DFT results

| compound | space group | system | method | remark | result | experiment |
|---|---|---|---|---|---|---|
| aluminum | - | - | r2SCAN meta-GGA | - | mean atomic volume 15.9 Å3/atom | volume 16.60 Å³/atom (diffraction) |
| vacancy-ordered double perovskite Rb₂WCl₆ | Fm3̄m, No. 225 | neutral Rb self-interstitial, cell size N_atoms = 36 | r2SCAN meta-GGA | doubtful: the average over energy may be far from the value at the Fermi level itself, and can even change the other way | density of states within about 0.4 eV of the Fermi energy 0.799 states/eV per atom | - |
| Cu₄Bi₃SbS₈ | Pm, No. 6 | - | DFT-LDA | - | theoretical E_gap 0.35 eV | - |
| (110) indium(III) phosphide surface | - | t_film = 12.6 Å | PBE+D3(BJ) | - | theoretical E_gap 1.00 eV | bulk InP (F-43m): band gap 1.41 eV |
| (101̄0) wurtzite magnesium telluride surface | - | t_film = 7.9 Å | PET-OMat-S (machine-learned potential) | - | surface energy per unit area 0.27 J m-2 | - |
| ZrTiN₂ | P3m1, No. 156 | - | DFT (PBEsol) | - | lattice parameter a 3.045 Å; lattice constant c 5.256 Å | - |
| (010) AuCuSn₂ surface | Pnnm, No. 58 | t_film = 10.8 Å | WC | doubtful: it includes the strain energy of another functional's geometry | surface energy per unit area 0.95 J m-2 | - |
| W2S3Se | P-6m2 | Ta substituting for W (site 3 of 3), 8.33% Ta | PBE+D3(BJ) | doubtful | net μ_spin per cell 0.374 μB; maximum local spin moment 0.075 μB | - |
| Nb₄NiSn | P4/mcc, No. 124 | - | DFT (PBEsol) | - | mean atomic volume 17.3 Å3/atom | - |
| (112̄0) Mo₃CrN₄ surface | P6̄m2, No. 187 | t_film = 4.2 Å | DFT (PBE) | doubtful | average nearest-neighbor distance 2.020 Å; vertical distance between the film's topmost and bottommost nuclei 2.759 Å; minimum atomic pair distance r_min 1.900 Å | - |
| Ge₂SSe | Pmc2₁, No. 26 | 2D form, 4 monolayers | rev-vdW-DF2 | - | cleavage energy Ecl 0.54 J m-2 | - |
| WSeTe | P63mc | Sb substituting for Se, 1 in 8 | SevenNet-0+D3(BJ) (machine-learned potential) | - | substitution energy 1.06 eV | - |
| Sr₃Fe₂O₅ | Immm, No. 71 | - | HSE06 hybrid DFT | - | total magnetic moment per atom 0.80 Bohr magnetons per atom | - |
| KBe₂BO₃F₂ | R32, No. 155 | neutral missing F atom, cell size N_atoms = 36 | HSE06@PBE | - | theoretical largest eigenvalue gap in the neighborhood of the Fermi level 5.716 eV; theoretical HOMO-LUMO gap 1.386 eV; net μ_spin per cell 1 μB; maximum local spin moment 0.067 μB | undoped KBe2BO3F2 (R32): optical gap 8.43 eV (UV absorption edge) |
| BiIn₂SbTe₆ | - | 2D form | DFT (PBE) | - | lattice parameter a 4.350 Å; lattice parameter b 7.470 Å; average nearest-neighbor distance 3.000 Å; out-of-plane distance between the outermost atoms 7.308 Å; In–neighbour distance averaged over the 6 closest atoms 3.051 Å | - |
| Ruddlesden–Popper Sr₃Ti₂O₇ | I4/mmm, No. 139 | Fe at the Ti position, sublattice concentration 1/4 | DFT (PBEsol) | - | theoretical HOMO-LUMO gap 0.000 eV | - |